Calculated properties

At the GGA-PBEsol level, HgMg$_{4}$SSe$_{4}$ (space group R3m, no. 160) shows a ΔE$_{f}$ of -1.04 eV per atom.
According to HISS, delafossite CuGaO$_{2}$ (space group R$\bar{3}$m, no. 166) has a volume of 10.8 A^3/atom. In the lab, CuGaO2 (R-3m) shows a volume of 11.32 Å³/atom (diffraction).